Calculated properties

Formula	Space group	System	Method	Remark	Result	expt.
CGeSi10	P3m1	-	MACE-MPA-0 (machine-learned potential)	-	enthalpy of formation 0.2 eV per atom	-
CdMgSe2	P-4m2	-	PBEsol	without LO-TO splitting	ω_max(Γ) 310 1/cm	-
AsIn4N2P	Pm	[010]–[001] shear strain: +2.25%	PBEsol	-	near-Fermi-level density of states (DOS, window half-width ≈ 0.2 eV) 0.159 states/eV per atom; E_strain 1.053 meV atom⁻¹; tangential stress 0.670 GPa	-
AgAl2CuO4	P-6m2	+0.5% (0001) biaxial strain	PET-OMAD-S (machine-learned potential)	-	mean phonon thermal conductivity κph at a temperature of 300 K 30.62 W/m·K; κL perpendicular to c at 300 K 34.84 W/m·K; c-axis component of the lattice thermal conductivity tensor at 300 K 22.18 W/m·K; average lattice thermal conductivity of the isotopically pure crystal at 300 K 30.87 W/m·K	-
Ta2W7	P-3m1	-	optB88-vdW	-	enthalpy of formation -0.1 eV per atom	-
AgCl3Mg	P-31m	-	r2SCAN	doubtful	hole effective mass mh* harmonically averaged over directions 1.844 m₀	-
Al2RhRu	Fm-3m	lattice parameters set to RhCoAl2 values	r2SCAN	-	mean nearest-neighbour distance 2.519 angstrom; Ru-site bond length averaged over the 8 nearest neighbours 2.519 angstrom	-
Be2HgZnSe4	Cm	+1.8% shear strain between [100] and [010]	r2SCAN	-	mean nearest-neighbour distance 2.310 angstrom; shortest center-to-vertex distance in the Se coordination polyhedron 2.193 angstrom; distance from Se to its farthest first-shell neighbor 2.619 angstrom	-
AsCuS	P-3m1	-	MACE-MPA-0 (machine-learned potential)	without LO-TO splitting	ω_max(Γ) 299 1/cm	-
CsSbTe2	R3m	-	PBEsol	-	atomic volume 38 Å³ per atom	-
SiSn	Fmmm	+1.6% (010) biaxial strain	TM	-	computed VBM–CBM gap 0.0 eV	-
FeSSe	Pmn21	[010]–[001] shear strain: +0.75%	PBEsol	-	computed VBM–CBM gap 0.6 eV	-
Br2ORb4	I4/mmm	-	r2SCAN	-	atomic volume 37 Å³ per atom	volume = 36.52 Å³/atom (diffraction)
AlGa2V3Zn6	C2/m	-	PET-OMat-S (machine-learned potential)	-	enthalpy of formation -0.1 eV per atom	-
MnCu5	Cmmm	-	LDA	doubtful: it includes the strain energy of another functional's geometry	enthalpy of formation 0.2 eV per atom	-
Ba3Sr	Cmmm	-	HISS	-	atomic volume 65 Å³ per atom	-
HfSbTi2	P4/mmm	lattice parameters set to Ti2NbSb values	PBEsol	-	near-Fermi-level density of states (DOS, window half-width ≈ 0.2 eV) 1.073 states/eV per atom; average band velocity magnitude at EF 2.430 10⁵ m/s; direction-averaged Drude plasma frequency 3.490 eV; bare in-plane plasma frequency ωp,ab 3.454 eV; Drude ħω_p (c-axis component) 3.563 eV; ρ0λ averaged over transport directions 11.75 10⁻¹⁶ Ω m²	-
beta-Co2As2O7	C2/m	at 15 GPa	HISS	doubtful: the cells may be in different spin or electronic states, so their differences needn't come from the stated change; without LO-TO splitting	ω_max(Γ) 1141 1/cm	-
Ca2RuZn3	R-3m	-	PET-MAD-S 1.6 (machine-learned potential)	without LO-TO splitting	ω_max(Γ) 223 1/cm	-
CSi3	C2/m	+1.5% equibiaxial strain in (001), other strain components zero	Tersoff (force field)	-	E_strain 6.035 meV atom⁻¹; mean in-plane stress σ∥ (positive = tensile) 4.310 GPa	-
CsNa2P2Rb3	P3m1	-	r2SCAN	-	theoretical density 2.934 g/cm^3; mean nearest-neighbour distance 3.312 angstrom; cell length a 5.295 angstrom; length of lattice vector c 11.59 angstrom; average distance d_avg from Rb to the 11 nearest atoms 3.631 angstrom; average distance d_avg from Cs to the 11 nearest atoms 3.729 angstrom	-
Re4S4Te3Se	R3m	-	MACE-MPA-0 (machine-learned potential)	-	polycrystalline shear wave velocity 2.242 km s⁻¹; θD from elastic constants 268.4 K	-
CoNiS2	P-4m2	+1.5% strain applied along the [100] axis	optB88-vdW	-	near-Fermi-level density of states (DOS, window half-width ≈ 0.4 eV) 1.039 states/eV per atom; largest atomic spin magnetic moment 1.240 μ_B	-
Se2Ti	Pbcn	-2.4% (001) biaxial strain	GFN1-xTB (tight binding)	doubtful: it relaxed to a cell whose proportions differ from the given one's by over 8%	minimum optical phonon frequency ω_min at the Γ point (imaginary modes negative) 64.64 1/cm	-
HfO8Sn2Zr	Immm	-	MACE-MPA-0 (machine-learned potential)	-	polycrystalline shear wave velocity 3.611 km s⁻¹; θD from elastic constants 511.9 K	-
ScZrP2	R-3m	-	PBEsol	-	near-Fermi-level density of states (DOS, window half-width ≈ 0.2 eV) 0.377 states/eV per atom; average band velocity magnitude at EF 6.337 10⁵ m/s; Hill shear modulus 76.52 GPa; E_Hill 190.5 GPa; elastic stiffness coefficient c11 223.2 GPa; elastic stiffness coefficient c12 61.65 GPa	-
GeMoSi	Fdd2	-	PET-OMAD-S (machine-learned potential)	without LO-TO splitting	ω_max(Γ) 352 1/cm	-
RbKO6	C2/m	-	AM05	-	atomic volume 18 Å³ per atom	-
HgPb4SSe4	R3m	-	PBEsol	-	enthalpy of formation -0.3 eV per atom	-
BCu2GaSeTe3	P1	-	PBEsol	-	atomic volume 23 Å³ per atom	-
Be2Zn2TeSe3	Pm	+1% biaxial strain in the (100) plane	PBEsol	-	E_strain 1.838 meV atom⁻¹; mean in-plane stress σ∥ (positive = tensile) 1.396 GPa	-
AsGaLa2Pd2	P-6m2	-	PBEsol	-	computed VBM–CBM gap 0.0 eV	-